* indium(I) bromide (InBr) in Cmcm: HSEsol static dielectric constant ε_0 41.8 [lab value: static permittivity = 34.7]
* rhombohedral boron carbide in R-3m: B3LYP B_0 229 GPa [lab value: bulk modulus = 241 GPa (polycrystal, 295 K, ultrasonic pulse-echo overlap)]